M06-SX gives rhombohedral Y<sub>2</sub>PbSnO<sub>6</sub> (R-3, rhombohedral) a theoretical minimum direct band gap of 4.651 eV.

DFT-HSE06 gives rhombohedral LuGaAl<sub>2</sub>Se<sub>6</sub> (R3m, rhombohedral) a theoretical minimum direct band gap of 1.399 eV.

r2SCAN+rVV10+SOC predicts that cubic Pb<sub>2</sub>AlNbO<sub>6</sub> (Fm-3m, cubic) has a theoretical minimum direct band gap of 2.747 eV.

WC gives trigonal KSbS<sub>2</sub> (P-3m1, trigonal) a theoretical minimum direct band gap of 1.259 eV. In experiments on KSbS2 (C2/c), the band gap is 1.67 eV (polycrystal, 300 K, database entry flagged as not calculated).

RS-DDH predicts that PbSi5C6 (C222) has a theoretical minimum direct band gap of 2.440 eV.

QSGW gives Si2CN4 (Aea2) (+2.25% shear strain between [001] and [100]) a theoretical minimum direct band gap of 7.654 eV.

GW (G₀W₀@r2SCAN) predicts that triclinic BaAg<sub>2</sub>GeSSe<sub>3</sub> (P1, triclinic) has a theoretical minimum direct band gap of 1.587 eV.

DFT-HSE06 gives AgScGeO4 (I-4) a theoretical minimum direct band gap of 3.973 eV.

evGW@r2SCAN predicts that trigonal Ba<sub>2</sub>H<sub>3</sub>Br (P-3m1, trigonal) (+4.5% shear strain between [11-20] and [1-100]) has a theoretical minimum direct band gap of 4.843 eV.

evGW0@r2SCAN gives cubic TiRuTe (F-43m, cubic) (on the lattice of ZrRuTe) a theoretical minimum direct band gap of 0.645 eV.

DD-r2SCANH predicts that rhombohedral ZrSHCl (R3m, rhombohedral) (+2.4% uniaxial strain along [1-100]) has a theoretical minimum direct band gap of 3.349 eV.

EV93 predicts that tetragonal B<sub>2</sub>PAs (I-42d, tetragonal) (-4.5% uniaxial strain along [110]) has a theoretical minimum direct band gap of 1.017 eV.

DFT-HSE06 predicts that orthorhombic Be<sub>2</sub>C<sub>3</sub> (Pnnm, orthorhombic) (+3.6% uniaxial strain along [010]) has a theoretical minimum direct band gap of 3.003 eV.

PBEsol+D3 gives NaCuC2 (P4/mmm) a theoretical minimum direct band gap of 0.891 eV.

r2SCAN0 gives La3Au3SbP2H3 (R3) (on the lattice of La3Au3SbAs2H3) a theoretical minimum direct band gap of 1.730 eV.

DD-r2SCANH+SOC predicts that tetragonal Cs<sub>3</sub>Ag<sub>2</sub>Cl<sub>2</sub>Br<sub>3</sub> (I4/mmm, tetragonal) (+1% uniaxial strain along [110]) has a theoretical minimum direct band gap of 5.657 eV.

DFT (LDA) predicts that half-Heusler lithium zinc arsenide (F-43m, cubic) (+2% uniaxial strain along [110], other dimensions held) has a theoretical minimum direct band gap of 0.406 eV. In experiments on unstrained LiZnAs (F-43m), the band gap is 1.5 eV (direct).

PBE0 gives Mg2SeTe (P3m1) a theoretical minimum direct band gap of 3.283 eV.

DFT-HSE06 predicts that orthorhombic ordered Ga<sub>0.5</sub>Al<sub>0.5</sub>N (Pmmn, orthorhombic) (+3% shear strain between [010] and [001]) has a theoretical minimum direct band gap of 3.646 eV.

TASK gives rhombohedral indium(II) telluride (R-3m, rhombohedral) a theoretical minimum direct band gap of 1.246 eV. As measured, InTe (tetragonal TlSe-type, I4/mcm) has a band gap of 0.4 eV (77 K, scanning tunnelling spectroscopy).

DFT-HSE06 predicts that GaAlIn2PAs3 (Pmm2) has a theoretical minimum direct band gap of 1.236 eV.

optB86b-vdW predicts that orthorhombic SrPbHf<sub>2</sub>O<sub>6</sub> (Imm2, orthorhombic) (+2% uniaxial strain along [001]) has a theoretical minimum direct band gap of 3.673 eV.

HSE12s predicts that Mg4GeS2O3 (Cm) has a theoretical minimum direct band gap of 3.016 eV.

DFT-HSE06 gives Cs3KLi2P2 (Pm) a theoretical minimum direct band gap of 1.621 eV.

DFT-PBEsol predicts that MgV2O6 (C2/m) (-3.6% uniaxial strain along [100], other dimensions held) (remark: doubtful: a label or description may not fit the structure that was computed) has a theoretical minimum direct band gap of 2.755 eV.

DD-RSH-CAM predicts that rhombohedral Ag<sub>3</sub>TaSSe<sub>3</sub> (R3m, rhombohedral) (-0.75% biaxial strain in the (0001) plane) has a theoretical minimum direct band gap of 3.714 eV.

DD-r2SCANH predicts that rhombohedral MgCdSeTe (R3m, rhombohedral) has a theoretical minimum direct band gap of 2.377 eV.

r2SCAN+rVV10+SOC gives monoclinic SnPbS<sub>2</sub> (Pm, monoclinic) (remark: doubtful: the cells may differ in a second way, such as a distortion that only some of them made, so their differences needn't come from the stated change) a theoretical minimum direct band gap of 0.832 eV.

DD-r2SCANH gives rhombohedral KF<sub>2</sub> (R-3m, rhombohedral) a theoretical minimum direct band gap of 4.787 eV.

DFT-HSE06 gives monoclinic Cs<sub>3</sub>RbCu<sub>2</sub>P<sub>2</sub> (Pm, monoclinic) (-1.2% biaxial strain in the (100) plane) a theoretical minimum direct band gap of 1.690 eV.

TPSSh gives BaMg2Sb2 (C2/c) a theoretical minimum direct band gap of 1.774 eV.

r2SCANh gives monoclinic Cs<sub>2</sub>NaInCl<sub>4</sub> (P2/m, monoclinic) a theoretical minimum direct band gap of 3.950 eV.